First-principles data

HSE06 gives MgKSb (P4/nmm) a mean atomic volume of 32 Å3/atom. In experiments on it, the volume is 31.65 Å³/atom (diffraction).
HSE06 gives RhPdKF6 (Pmmm) a mean atomic volume of 16 Å3/atom.